Simulation summary

GaCoRuZr in #111 by DFT-PBEsol → mean density of states in a window of roughly ±0.4 eV centred on E_F 0.381 states/eV per atom, spin polarisation in the vicinity of the Fermi level 1.24 %, E − E(F-43m ordering) -2.851 meV/atom
InAuNi in #74 by DFT-r2SCAN → V/N 18.3 Å³/atom
Sb2TeO6 in #41 by DFT-PBEsol → E_onset (α = 10 μm⁻¹) 2.368 eV, R(589 nm) 21.84 %, refractive index at 589 nm 2.715, Im(ñ) at 589 nm 0.305, refractive index at 193 nm 2.150, Im(ñ) at 193 nm 1.267
NiVO4 in P2/c by DFT-PBEsol → V/N 9.1 Å³/atom
SiH8 in #119, at 1 GPa by r2SCAN+D3(BJ) (remark: doubtful: two programs disagree under rev-vdW-DF2) → V/N 9.3 Å³/atom
TiLi2Ag2S4 in #121, +2% uniaxial strain along [001], other dimensions held by DFT-r2SCAN → calculated lowest direct band-gap energy E_dir 2.356 eV
CrSrO2 in #123, +2% biaxial strain in the (100) plane by DFT-r2SCAN → largest atomic spin magnetic moment 3.386 μ_B, E_strain 7.696 meV/atom, mean in-plane stress (negative in compression) 4.589 GPa
Ru2LiNaO6 in #5 by DFT-PBEsol → R(589 nm) 20.31 %, refractive index at 589 nm 2.212, Im(ñ) at 589 nm 0.887, refractive index at 193 nm 2.210, Im(ñ) at 193 nm 1.908
Na4AuI2Cl in P-1 by PET-MAD-S 1.6 (machine-learned potential) (remark: without LO-TO splitting) → highest optical phonon frequency at Γ 214 cm-1
Mg5SeTe4 in I-4 by DFT-PBEsol → ΔE_f -0.89 eV/atom
Ba2AlPbS6 in P4/mmm by BLYP → V/N 28.3 Å³/atom
Cs2FeBrF6 in I4/mmm, +2.4% uniaxial strain along [110] by LDA+U → largest atomic spin magnetic moment 4.153 μ_B, E_strain 1.899 meV/atom, uniaxial stress (+ tensile, − compressive) 1.311 GPa
Mn2Al5Ga in Pbam by DFT-HSE06 (remark: not the ground state) → ΔE_f -0.09 eV/atom
HgIrTe4 in #10 by SevenNet-0 (machine-learned potential) → ΔE_f -0.20 eV/atom
Pd3PtGe2Si2 in #99 by PET-OMat-S (machine-learned potential) → B_0 136 GPa
GeSc2Te4 in #82 by PET-MAD-S 1.6 (machine-learned potential) (remark: without LO-TO splitting) → highest optical phonon frequency at Γ 234 cm-1
inverse perovskite SnCa3O by DFT-HSE06 → V/N 22.6 Å³/atom; vs experiment: volume = 22.59 Å³/atom (diffraction)
LiLa2FeO6 in R-3, -2% biaxial strain in the (11-20) plane by DFT-HSE06 (remark: not the ground state) → net spin moment 0.30 μB per atom
cubic monocalcium silicate perovskite in #221 by WC → V/N 9.1 Å³/atom; vs experiment: CaSiO3 (P-1): volume = 12.56 Å³/atom (diffraction)
Hf5Os4Co in P4/mmm, +1.5% biaxial strain in the (001) plane by DFT-PBEsol → mean density of states in a window of roughly ±0.2 eV centred on E_F 0.352 states/eV per atom, mean in-plane stress (negative in compression) 6.591 GPa
AgPt2Fe in #123 by DFT-PBEsol → mass per unit volume 15.80 g/cm³, average nearest-neighbor distance 2.644 Å, a 2.755 Å, unit cell dimension c 7.672 Å, mean Ag-site bond distance (CN = 12) 2.829 Å
Cd3Hg2S3Se2 in #44 by HSE12 → calculated lowest direct band-gap energy E_dir 1.388 eV
Sn3Pb3Cd2S8 in #25, +0.5% uniaxial strain along [100] by DFT-r2SCAN → E_strain 0.106 meV/atom, uniaxial stress (+ tensile, − compressive) 0.317 GPa
Cd5S3SeTe in R3m, at 4 GPa by WC → mean density of states in a window of roughly ±0.2 eV centred on E_F 0.138 states/eV per atom